Computed values

At the DFT (r2SCAN) level, InNiF6 (R-3, no. 148) (+1.5% uniaxial strain along [0001]) shows a net magnetic moment μ of 0.38 μ_B/atom.

According to DFT (LDA), B2 cobalt monosilicide has a net magnetic moment μ of 0.11 μ_B/atom.

According to DFT-PBEsol, MnZnCl2 (C2/m, no. 12) has a net magnetic moment μ of 0.00 μ_B/atom.

At the DFT-PBEsol level, CrGa2O4 (P-3m1, no. 164) shows a net magnetic moment μ of 0.50 μ_B/atom.

At the MGGAC level, CrNi5 (Cmmm, no. 65) shows a net magnetic moment μ of 0.83 μ_B/atom.

According to DFT (LDA), Mn5HgS2Te4 (P3m1, no. 156) (on the lattice of Cd5HgS2Te4) has a net magnetic moment μ of 2.06 μ_B/atom.

According to DFT (r2SCAN), CaRhPtO6 (P312, no. 149) has a net magnetic moment μ of 0.33 μ_B/atom.

According to HISS, MgSm2Y (P4mm, no. 99) has a net magnetic moment μ of 3.66 μ_B/atom.

According to rVV10, VWS2Te2 (P-6m2, no. 187) has a net magnetic moment μ of 0.12 μ_B/atom.

According to hybrid DFT (HSE06), MnZn2CoSe4 (P-42m, no. 111) (+1.5% uniaxial strain along [001], other dimensions held) has a net magnetic moment μ of 1.00 μ_B/atom.

According to revTPSS, Mn2CoSn (F-43m, no. 216) (+2.4% uniaxial strain along [111]) has a net magnetic moment μ of 2.09 μ_B/atom. As measured, unstrained Mn2CoSn (F-43m) has a saturation moment per atom of 0.745 μB (polycrystal, 5 K, SQUID).

According to HSE12s, Re2FeSn3 (Cmmm, no. 65) (on the lattice of Mn2FeSn3) has a net magnetic moment μ of 0.72 μ_B/atom.

According to HSE03, Fe2O5 (C2/m) (on the lattice of Ru2O5) has a net magnetic moment μ of 1.14 μ_B/atom.

According to OFR2, HfMnAu4 (C2/m) (+4.5% shear strain between [010] and [100]) has a net magnetic moment μ of 0.72 μ_B/atom.

At the PBEsol+SOC level, Mn4Al3Si (P4/mmm) (+0.75% biaxial strain in the (001) plane) shows a net magnetic moment μ of 0.76 μ_B/atom.

At the MVS level, Mn3Pt (Pm-3m, no. 221) (+3% biaxial strain in the (110) plane) shows a net magnetic moment μ of 2.83 μ_B/atom.

At the PBEsol+SOC level, NiCrF6 (R-3) (remark: not the ground state) shows a net magnetic moment μ of 0.50 μ_B/atom.

At the TM level, MnGa (Cmcm, no. 63) shows a net magnetic moment μ of 1.53 μ_B/atom.

At the optB86b-vdW level, spinel nickel germanate (+2% biaxial strain in the (001) plane) shows a net magnetic moment μ of 0.57 μ_B/atom.

At the LDA (VWN) level, 1T-vanadium disulfide (+3.38% shear strain between [11-20] and [0001]) shows a net magnetic moment μ of 0.00 μ_B/atom.

According to rev-vdW-DF2+U, NiAgC4N4 (Cmcm, no. 63) has a net magnetic moment μ of 0.10 μ_B/atom.

At the DFT (r2SCAN) level, Ir3Ni (R-3m, no. 166) shows a net magnetic moment μ of 0.19 μ_B/atom.

At the r²SCAN+rVV10 level, iron monoboride (Cmcm, no. 63) (+2.25% shear strain between [100] and [001]) shows a net magnetic moment μ of 0.96 μ_B/atom. In experiments on unstrained FeB (FeB type, Pnma), the saturation moment per atom is 0.56 μB (bulk magnetic measurements).

According to HSEsol, Sr8CoIrAu2 (I4/mmm, no. 139) has a net magnetic moment μ of 0.15 μ_B/atom.